Simulation summary

magnesium metatitanate in R-3c, rhombohedral / SevenNet-0 (machine-learned potential) / bulk modulus: 190 GPa [measured: MgTiO3 (R-3): bulk modulus = 161 GPa (single crystal, high-pressure single-crystal X-ray diffraction)]